According to revTPSS, HfTiSi<sub>2</sub> [Pmc2<sub>1</sub>, #26] (-2% uniaxial strain along [010]) has a D(E) averaged from about 0.2 eV below to about 0.2 eV above E<sub>F</sub> of 0.252 states/eV per atom.
At the DFT (PBEsol) level, stannite-type Cu<sub>2</sub>CoSnSe<sub>4</sub> (-1.2% biaxial strain in the (110) plane) shows a strain perpendicular to the (110) plane of 1.257 %.
At the DFT (PBE) level, Zr6SiGeO16 [C2] (on the lattice of Zr6TiGeO16) shows a m<sub>h</sub>* (harmonic average over directions) of 2.193 m0.
At the DFT (PBE) level, Ni2GeSi [Pmc21] (+3% uniaxial strain along [001], other dimensions held) shows a calculated VBM–CBM gap of 0.0 eV.
At the DFT (PBE) level, Y4PTe3 [Pm-3m] shows a frequency of the lowest Γ-point optical mode (negative values denote imaginary frequencies) of 12.86 1/cm.
At the PBE+D3(BJ) level, VSnS<sub>4</sub> [P3m1, #156] (+0.5% biaxial strain in the (0001) plane) shows a strain perpendicular to the (0001) plane of -0.531 %.
According to DFT (PBEsol), Ga<sub>5</sub>As<sub>3</sub>Sb<sub>2</sub> [R3m, #160] (+2.4% biaxial strain in the (11-20) plane) has a strain perpendicular to the (11-20) plane of -1.389 %.
According to DFT (PBEsol), RhGe [Pnma] has an average volume per atom of 15 Å3/atom. In the lab, it shows a volume of 15.01 Å³/atom (diffraction).
At the PET-MAD-S 1.6+D3(BJ) (machine-learned potential) level, CdTe (+3% biaxial strain in the (111) plane) shows a frequency of the lowest Γ-point optical mode (negative values denote imaginary frequencies) of 129.5 1/cm.
According to LAK, Th<sub>2</sub>SbPTe<sub>2</sub> [P-4m2, #115] (remark: doubtful: it includes the strain energy of another functional's geometry) has a ΔH<sub>f</sub> of -1.1 eV per atom.
According to DFT (PBEsol), antifluorite Rb<sub>2</sub>O has an average volume per atom of 25 Å3/atom. In the lab, it shows a volume of 25.52 Å³/atom (diffraction).
According to DFT-LDA, a sheet of SnSSe (+1.5% uniaxial strain in its plane, at right angles to a shortest lattice vector) has an EA of 5.7 eV.
According to DFT (PBE), InBNP [P3m1, #156] has an elastic modulus C<sub>44</sub> of 48.20 GPa, a Hill-averaged Poisson ratio of 0.254, a polycrystalline longitudinal sound velocity of 6.672 km s⁻¹, a polycrystalline shear wave velocity of 3.833 km s⁻¹ and a θ<sub>D</sub>^el of 524.3 K.
According to GFN1-xTB (tight binding), Sn<sub>2</sub>GeSi<sub>5</sub> [Cmm2, #35] has a bulk modulus B<sub>0</sub> of 71 GPa.
At the RPBE level, TiNbSiGe [Pmm2, #25] (+1% biaxial strain in the (001) plane) shows a D(E) averaged from about 0.2 eV below to about 0.2 eV above E<sub>F</sub> of 0.557 states/eV per atom.
According to DFT-LDA, Pd [Fm-3m] has an elastic modulus C<sub>44</sub> of 78.55 GPa, a Hill-averaged Poisson ratio of 0.389, a polycrystalline longitudinal sound velocity of 4.903 km s⁻¹, a polycrystalline shear wave velocity of 2.090 km s⁻¹ and a θ<sub>D</sub>^el of 290.5 K. Experiment gives it a C44 of 71.2 GPa (0 K, adiabatic), a Poisson's ratio of 0.39 (fcc), a longitudinal speed of sound of 4.68 km/s (polycrystal), a transverse speed of sound of 2.005 km/s (cubic, 0 K) and a Debye temperature of 275 K (fcc, 298 K, calorimetric).
According to HSE06@PBE, HfSnO<sub>4</sub> [I4<sub>1</sub>/a, #88] has a calculated VBM–CBM gap of 4.8 eV.
At the PBE+D3(BJ) level, W<sub>3</sub>VS<sub>8</sub> [P-6m2, #187] (-0.75% biaxial strain in the (0001) plane) shows a lattice parameter along the a axis of 3.127 Å, a c-axis lattice parameter of 24.02 Å, a calculated density of 7.012 g/cm^3, an average distance from each atom to its closest neighbor of 2.386 Å, a shortest bond length from V to its first coordination sphere of 2.338 Å and a largest V–ligand distance in the first coordination shell of 2.338 Å.
At the revPBE level, a free-standing 2D crystal of Sc<sub>2</sub>Se<sub>2</sub>Te shows a m<sub>h</sub>* (harmonic average over directions) of 0.173 m0.
At the DFT (PBE) level, Al<sub>3</sub>O<sub>4</sub> [Imma, #74] shows a lattice parameter along the a axis of 5.570 Å, a b of 6.091 Å, a c-axis lattice parameter of 8.129 Å, a calculated density of 3.491 g/cm^3, an average distance from each atom to its closest neighbor of 1.925 Å and a shortest bond length from Al to its first coordination sphere of 1.895 Å.
According to DFT (PBE), InPS4 [I-4] (at 2 GPa) has an electron band mass of 0.37 m0.
According to r2SCAN meta-GGA, SbVO<sub>4</sub> [I4<sub>1</sub>md, #109] has a maximum local spin moment of 1.840 μ_B.
According to PBE+D3(BJ), Ga<sub>3</sub>SeS<sub>2</sub> [C2/m, #12] has an electron band mass of 0.16 m0.
At the r2SCAN meta-GGA level, Cu<sub>6</sub>SnGe [Pmm2, #25] shows a ΔH<sub>f</sub> of 0.0 eV per atom.
At the DFT (PBE) level, TiNbAlC [P-3m1, #164] (-0.75% biaxial strain in the (0001) plane) shows a D(E) averaged from about 0.2 eV below to about 0.2 eV above E<sub>F</sub> of 0.295 states/eV per atom.
According to DFT (PBE), In<sub>2</sub>Hf<sub>2</sub>O<sub>7</sub> [C2/m, #12] has an average volume per atom of 16 Å3/atom.
At the PBE+U level, K<sub>2</sub>FeP<sub>2</sub>O<sub>7</sub> [P-42<sub>1</sub>m, #113] shows an average volume per atom of 16 Å3/atom.
According to rVV10, VCrS<sub>4</sub> [P-6m2, #187] (on the lattice of MoCrS4) has an average distance from each atom to its closest neighbor of 2.350 Å and an average V-site bond length (6 nearest neighbors) of 2.366 Å.
At the DFT (PBE) level, Cu6PtGa [P4/mmm] shows a ΔH<sub>f</sub> of -0.1 eV per atom.
According to RPBE, a free-standing 2D crystal of HfSeS has a calculated VBM–CBM gap of 1.0 eV.
According to rev-vdW-DF2, Sn<sub>2</sub>Mo<sub>2</sub>Se<sub>3</sub>Te<sub>5</sub> [P3m1, #156] has a ΔH<sub>f</sub> of -0.1 eV per atom.
At the r2SCAN meta-GGA level, MgZn<sub>4</sub>S<sub>5</sub> [R3m, #160] (-3.6% uniaxial strain along [11-20], other dimensions held) shows a calculated direct gap E<sub>g</sub>,dir of 2.847 eV.